Simulation summary

AgCu2Al4 (R-3m)
functional: PET-OMat-S (machine-learned potential)
volume: 17 Å³/atom

beta-TaNO
functional: PET-OMat-S (machine-learned potential)
volume: 11 Å³/atom
experimental value: volume = 10.66 Å³/atom (diffraction)

CrNi$_{3}$ (#166)
functional: GGA-PBEsol
volume: 11 Å³/atom

La6AgAuO12 (C2/m)
functional: MACE-MPA-0 (machine-learned potential)
volume: 16 Å³/atom